Computed values

## KMg4P3 [P4/mmm, no. 123]
DFT-r2SCAN results
lowest optical phonon at the zone centre (negative if imaginary): 34.31 cm⁻¹
mean lattice thermal conductivity at 300 K: 1.931 W/(m K)
lattice thermal conductivity across the c axis at 300 K: 2.693 W/(m K)
lattice thermal conductivity along the c axis at 300 K: 0.407 W/(m K)
mean lattice thermal conductivity at 300 K with a single isotope of each element: 1.978 W/(m K)

## A15 Nb3Au
DFT (LDA) results
volume: 17.2 Å³ per atom
observed: volume = 17.73 Å³/atom (diffraction)

## LaAg2GeSi [I4mm, no. 107], -1.2% biaxial strain in the (001) plane
HISS results
calculated band gap: 0.00 eV

## In5Ga2P5As2 [R3m], +1.5% biaxial strain in the (0001) plane
DFT-HSE06 results
lattice constant a: 4.189 Å
lattice constant c: 70.40 Å
density: 4.741 g/cm³
mean distance to the nearest neighbour: 2.501 Å
shortest distance from As to its first shell of neighbours: 2.536 Å
longest distance from As to its first shell of neighbours: 2.647 Å

## In4AlN2As3 [R3m]
DFT (LDA) results
remark: doubtful: it includes the strain energy of another functional's geometry
formation energy: -0.12 eV per atom

## Hf2TiSe6 [C2/m, no. 12]
OFR2 results
remark: doubtful: it includes the strain energy of another functional's geometry
formation energy: -1.36 eV per atom

## Cu6SnWSe4S4 [Imm2, no. 44]
DFT-PBEsol results
bulk modulus: 61 GPa

## Ta5ZrCN2 [P3m1]
DFT-PBEsol results
density of states within about 0.2 eV of the Fermi level: 0.373 states/eV per atom
shear modulus (Hill average): 131.7 GPa
Young's modulus (Hill average): 338.5 GPa
elastic constant C11: 459.1 GPa
elastic constant C12: 149.4 GPa
elastic constant C13: 170.7 GPa

## Ni3Ag [Pm-3m, no. 221], on the lattice of Ni3In
DFT-r2SCAN results
mean distance to the nearest neighbour: 2.615 Å
mean distance from the Ag site to its 12 nearest neighbours: 2.615 Å

## Ba2PtSe [P4/mmm, no. 123]
WC+SOC results
calculated smallest direct gap: 0.994 eV

## GaB4As4Sb [Imm2]
optPBE-vdW results
volume: 16.8 Å³ per atom

## LaGaAl3 [I4mm, no. 107]
OFR2 results
formation energy: -0.47 eV per atom

## YSc2In2N5 [Imm2, no. 44]
BLYP results
remark: doubtful: it includes the strain energy of another functional's geometry
formation energy: -1.10 eV per atom

## V6Sn2O [P-3m1]
MACE-MPA-0 (machine-learned potential) results
remark: doubtful: it relaxed to a cell whose proportions differ from the given one's by over 8%
elastic constant C44: 56.24 GPa
Poisson's ratio (Hill average): 0.324
longitudinal speed of sound in a polycrystal: 5.088 km/s
transverse speed of sound in a polycrystal: 2.597 km/s
elastic Debye temperature: 347.6 K

## gallium nitride, +1.5% shear strain between [0001] and [1-100]
DD-r²SCANH results
calculated smallest direct gap: 3.514 eV
observed: unstrained GaN (wurtzite, P63mc): band gap = 3.44 eV (300 K)

## Zr4Te3Se5 [Cm]
r²SCAN+rVV10 results
remark: doubtful: it includes the strain energy of another functional's geometry
energy of mixing from ZrTe2 and ZrSe2 in the P-3m1 structure: 11.12 meV/atom

## Sc6Sn2C [P-3m1, no. 164]
DFT-r2SCAN results
resistivity from phonons at 300 K (in the basal plane): 69.17 μΩ cm
resistivity from phonons at 300 K (along c): 109.3 μΩ cm
electron-phonon coupling constant λ: 0.497
electrons' mean free path at 300 K: 2.152 nm

## LaRuSn3 [I4mm]
PBEsol+DMFT results
largest lasting moment of a d shell in the paramagnet: 0.067 μB
largest instantaneous moment of a d shell: 1.424 μB
mass enhancement of the quasiparticles: 1.071

## VSn2S3Se3 [R3, no. 146], +1.2% biaxial strain in the (0001) plane
r²SCAN+D3(BJ) results
density of states within about 0.2 eV of the Fermi level: 0.282 states/eV per atom
energy relative to the unstrained cell: 2.919 meV/atom
mean in-plane stress, positive in tension: 1.672 GPa

## KZn2Cd2As3 [R-3m, no. 166]
SevenNet-l3i5 (machine-learned potential) results
shear modulus (Hill average): 13.95 GPa
Young's modulus (Hill average): 36.75 GPa
elastic constant C11: 65.58 GPa
elastic constant C12: 34.84 GPa
elastic constant C13: 18.15 GPa
elastic constant C33: 42.29 GPa

## rock-salt hafnium carbide, +0.5% uniaxial strain along [110]
DFT-HSE06 results
calculated band gap: 0.00 eV

## Cu3AsS2Se2 [C2, no. 5]
MACE-MPA-0 (machine-learned potential) results
formation energy: -0.18 eV per atom

## TiSiO4 [F-43m], +3% biaxial strain in the (001) plane
MACE-MPA-0 (machine-learned potential) results
energy relative to the unstrained cell: 9.395 meV/atom
mean in-plane stress, positive in tension: 2.397 GPa

## AgCu8 [I4/mmm, no. 139], +2.4% biaxial strain in the (001) plane, other dimensions held
DFT-PBEsol results
calculated band gap: 0.00 eV

## HfTa2NbC4 [Pmm2, no. 25]
DFT (LDA) results
density of states within about 0.2 eV of the Fermi level: 0.322 states/eV per atom

## Al5PBi2Sb2 [R3m, no. 160]
DFT (LDA) results
lowest optical phonon at the zone centre (negative if imaginary): 30.20 cm⁻¹

## Ga5NP4 [I-4, no. 82]
GFN1-xTB (tight binding) results
volume: 20.4 Å³ per atom

## magnesium selenate [Cmcm, no. 63]
DFT-r2SCAN results
lattice constant a: 5.442 Å
lattice constant b: 8.194 Å
lattice constant c: 6.476 Å
density: 3.847 g/cm³
mean distance to the nearest neighbour: 1.708 Å
shortest distance from Mg to another atom: 2.016 Å

## Sb2S2Se [R-3m], at 3 GPa
rVV10 results
remark: doubtful: the gap is so narrow that the bands may be crossed or inverted
calculated smallest direct gap: 0.083 eV
observed: Sb2S2Se (alloy, Pnma): band gap = 1.42 eV (film, optical transmission)

## Zn5S4Te [R3m], at 3 GPa
WC results
calculated smallest direct gap: 0.292 eV

## In4AlPAs4 [Imm2, no. 44]
HSEsol results
volume: 26.0 Å³ per atom

## TlFeS2 [C2/m, no. 12]
SCAN results
remark: not the ground state; doubtful
density of states within about 0.4 eV of the Fermi level: 0.691 states/eV per atom